First-principles data

DFT-PBEsol predicts that iron(III) oxide (space group R-3c) has a net spin moment of 0.61 μB/atom. In experiments on it, the saturation moment per atom is 0.002 μB (α (hematite), in a saturating field, along perpendicular to [111], weak ferromagnetic moment of canted antiferromagnet).

DFT-PBE gives substitutional Zn on the B site (site 4 of 6) in B2NP (space group Cm, No. 8) (8.33% Zn doping) a calculated HOMO-LUMO gap of 0.000 eV.

DFT-PBEsol gives V_{Zr}^{0} in HfZrSi2 (space group Pmn21) (32-atom cell) a density of electronic states g(E) within roughly 0.4 eV on either side of the Fermi level of 0.369 states/eV per atom.

AM05 predicts that Al_{Si} (site 3 of 4) in SiGe (space group P1) (1 in 16) has a substitutional energy of 0.77 eV.

DFT-r2SCAN gives the (10-10) surface of PdNiSi (space group P-62m) (15.9 Å film) a work function of 4.73 eV.

DFT-HSE06 gives a (11-20)-oriented magnesium tin nitride surface (space group R3m) (3.4 Å film) a calculated energy gap of 2.24 eV. In experiments on bulk MgSnN2 (alloy, Fm-3m), the band gap is 2.3 eV.

DFT-PBE gives a (110)-oriented MnPdNiAl surface (space group P4mm) (8.3 Å film) a work function of 4.59 eV.

DFT-PBEsol gives a (010)-oriented yttrium tantalate surface (space group P21/c) (4.9 Å film) an E_vac − E_VBM of 7.65 eV.

DFT-PBEsol gives NiPt3As8 (space group R-3) a transverse sound velocity v_t of the polycrystalline aggregate of 2.927 km s⁻¹ and a Debye temperature derived from elastic moduli of 374.6 K.

DFT-PBE predicts that SrCoO2 (space group P3121) has a density of electronic states g(E) within roughly 0.4 eV on either side of the Fermi level of 0.551 states/eV per atom, a spin polarization near the Fermi level of -67.30 % and a largest local spin magnetic moment μ_spin of 2.378 μ_B.

DFT (LDA) predicts that Cl_{O} (site 3 of 6) in Pb3ZrTi2O9 (space group Cm) (1 in 18) has a unit-cell parameter a of 10.07 Å, a lattice constant b of 5.571 Å, a unit-cell parameter c of 7.040 Å, an average distance from the impurity site to the 2 nearest atoms of 2.547 Å and a per-atom volume change ΔV/V_0 of 3.662 %.

DFT-r2SCAN gives a nanosheet of CrAlO2Cl2 (space group Pmm2) (1 layer) (remark: doubtful) an E_vac − E_VBM of 6.60 eV.

DFT-HSE06 predicts that a nanosheet of W2MoS3Se3 (space group Cm) (2 layers) (remark: doubtful) has an E_vac − E_VBM of 5.31 eV.

DFT-r2SCAN predicts that a (010)-oriented CuGaSSe surface (space group Cc) (7.8 Å film) (remark: doubtful: it includes the strain energy of another functional's geometry) has a specific surface energy of 0.46 J/m^2.

PET-OMAD-S+D3(BJ) (machine-learned potential) predicts that a neutral In interstitial in AlInGa2S6 (space group R3) (30-atom cell, from the pure elements) has an E_f of 1.50 eV.

SevenNet-l3i5 (machine-learned potential) predicts that Al3GaN4 (space group P-43m) has an energy relative to the composition-weighted average of AlN and GaN in their F-43m forms of -0.891 meV atom⁻¹.